When Ti₄Al₂ON (P-3m1, trigonal) is calculated with DFT (r2SCAN), the theoretical band gap is 0.0 eV.
We ran DFT (r2SCAN) on RbK3Zn2Sn2 (Pm) and found that its hole mass (at 14° from [10−1]) is 0.73 m_e, its hole mass (along b) is 0.90 m_e and its hole mass (at 16° from [101]) is 3.0 m_e.
We ran DFT (r2SCAN) on Ag2GaS3 (Imm2) and found that its wavelength (dip in reflectance) is 700 nm and its reflectance (dip in reflectance) is 9 %.
We ran DFT (r2SCAN) on NiRuZnAl (F-43m, cubic) and found that its electrons per atom (filled shells, Al 3p) is 2.5 and its band centre from the Fermi level (filled shells, Al 3p) is -3.88 eV.
We ran DFT (r2SCAN) on BaMg₅ (P6/mmm, hexagonal) and found that its bulk modulus is 29 GPa.
We ran DFT (r2SCAN) on Sc3Ag4Ge2 (P-62m) and found that its electrons per atom (filled shells, Sc 3d) is 1.8, its band centre from the Fermi level (filled shells, Sc 3d) is -1.81 eV, its electrons per atom (filled shells, Ag 4d) is 9.8, its band centre from the Fermi level (filled shells, Ag 4d) is -5.14 eV, its electrons per atom (filled shells, Ge 4s) is 1.5 and its band centre from the Fermi level (filled shells, Ge 4s) is -8.81 eV.
When Rb₂Sc₂PaS₆ (C2/m, monoclinic) is calculated with r2SCAN+rVV10, the bulk modulus is 41 GPa.
When Y₄AuAl₁₂ (Im-3m, cubic) is calculated with DFT (r2SCAN), the mean Bader charge (Y) is 1.39 e, the mean Bader charge (Au) is -2.98 e and the mean Bader charge (Al) is -0.22 e.
When MnH₂C₆O₄S (C2/c, monoclinic) is calculated with r2SCAN+rVV10, the elastic constant (C44) is 11.6 GPa, the elastic constant (C55) is 24.9 GPa, the elastic constant (C66) is 3.2 GPa, the elastic constant (C15) is -9.9 GPa, the elastic constant (C25) is -4.9 GPa and the elastic constant (C35) is -12.5 GPa.
We ran DFT (r2SCAN) on Ca₃Pt₂Zn₄ (C2/m, monoclinic) and found that its states at the Fermi level per eV per atom of its element (Ca 3d) is 0.43, its states at the Fermi level per eV per atom of its element (Pt 5d) is 0.17 and its states at the Fermi level per eV per atom of its element (Zn 3d) is 0.007.
When RbGeSbS₄ (P2₁/c, monoclinic) is calculated with r2SCAN+rVV10, the theoretical least direct gap is 2.35 eV and the theoretical band gap with spin-orbit coupling is 2.25 eV.
We ran r2SCAN+U on Sr₃Ti₂TaO₉ (P-3m1, trigonal) and found that its log moment slope with log volume is 2.94 and its hydrostatic bulk modulus is 182 GPa.
We ran DFT (r2SCAN) on Y4Ga2O9 (Pbcn) and found that its theoretical band gap is 4.2 eV.
We ran r2SCAN+rVV10 on ordered AgTe₀.₅S₀.₅ (P1, triclinic) and found that its formation energy is 0.0 eV per atom.
We ran r2SCAN+rVV10 shifted to the HSE06 gap on Y₃In₃HfSe₈ (R-3m, rhombohedral) and found that its theoretical onset above band gap is 1.18 eV, its onset of direct absorption at 10 per μm is 2.30 eV, its direct absorption at 589 nm is 5.3 per μm and its efficiency of an ideal solar cell 0.5 μm thick by direct absorption is 7.6 %.
When CsScGe₂Br₈ (P-3, trigonal) is calculated with hybrid DFT (HSE06), the theoretical band gap is 3.5 eV.
We ran DFT (r2SCAN) on Hf₃NbZn₁₂ (P4/mmm, tetragonal) and found that its interband ε2 (3 eV) is 11 and its interband ε2 (5 eV) is 13.
When Sc₄PdPt₂Au (R-3m, rhombohedral) is calculated with DFT (r2SCAN), the reflectance (450 nm) is 19 %, the reflectance (550 nm) is 42 %, the reflectance (633 nm) is 60 % and the reflectance (650 nm) is 62 %.
We ran DFT (r2SCAN) on La₈PtIn₂ (C2/m, monoclinic) and found that its unscreened plasma energy of free electrons is 2.19 eV, its least unscreened plasma energy over polarisations is 1.75 eV, its lowest plasmon is 11.17 eV, its plasmonic quality −ε1/ε2 at 633 nm is 0.28, its sunlight absorbed by an opaque piece is 37 % and its daylight through a 10 nm film is 20 %.
When CaIn2O4 (Fd-3m) is calculated with GW (G₀W₀@r2SCAN), the theoretical least direct gap is 4.04 eV, the quasiparticle weight at valence top is 0.77, the quasiparticle weight at conduction bottom is 0.84, the theoretical band gap with spin-orbit coupling is 4.04 eV and the theoretical least direct gap with spin-orbit coupling is 4.04 eV. Measurements on CaIn2O4 (orthorhombic, Pnma) find a band gap of 3.88 eV (powder, diffuse reflectance).
When FePd₄Au (Pmmm, orthorhombic) is calculated with DFT (r2SCAN), the site moments (Fe) is 3.51 μB and the site moments (Au) is 0.03 μB.
We ran DFT (r2SCAN) on CaNiRhAs₂ (P4/nmm, tetragonal) and found that its electrons per atom (filled shells, Ni 3d) is 8.9, its band centre from the Fermi level (filled shells, Ni 3d) is -2.30 eV, its electrons per atom (filled shells, Rh 4d) is 8.3, its band centre from the Fermi level (filled shells, Rh 4d) is -2.99 eV, its electrons per atom (filled shells, As 4s) is 1.7 and its band centre from the Fermi level (filled shells, As 4s) is -11.88 eV.
When K₂MnCl₂F₄ (I4/mmm, tetragonal) is calculated with r2SCAN+U, the electron mass (in the ab plane) is 8.8 m_e and the electron mass (along c) is 0.77 m_e.
We ran DFT (r2SCAN) on Li₂Mg₂Si₄O₁₁ (P-1, triclinic) and found that its gap slope with pressure is 37.2 meV/GPa, its theoretical gap slope with log volume is -2.96 eV, its theoretical least direct gap slope with log volume is -3.06 eV and its hydrostatic bulk modulus is 79.5 GPa.